- epsilon-ZrH2 (space group I4/mmm), at 4 GPa: GGA-PBE atomic volume 8.9 Å³ per atom; vs experimental value: ZrH2 (I4/mmm) at ambient pressure: volume 9.25 Å³/atom (diffraction)
- rock-salt zirconium carbide (space group Fm-3m): PET-OMAD-S (machine-learned potential) atomic volume 12.7 Å³ per atom; vs experimental value: volume 12.98 Å³/atom (298 K, diffraction)
- wurtzite zinc sulphide (space group P6_3mc), (11-20) in-plane biaxial strain of -2%: GGA-PBEsol atomic volume 18.8 Å³ per atom; vs experimental value: unstrained ZnS (P63mc): volume 19.81 Å³/atom (diffraction)
- RbS3Cl (space group R3m): SevenNet-l3i5 (machine-learned potential) atomic volume 32.2 Å³ per atom
- Bi2Sr2Ca (space group P-3m1): r2SCAN meta-GGA atomic volume 38.9 Å³ per atom
- Cd2HgS3 (space group Imm2): GGA-PBE atomic volume 26.3 Å³ per atom
- cubic boron arsenide (space group F-43m): DFT-LDA atomic volume 13.3 Å³ per atom; vs experimental value: volume 13.63 Å³/atom (diffraction)
- Al2InP2As (space group P3m1): revPBE+D3(BJ) atomic volume 22.3 Å³ per atom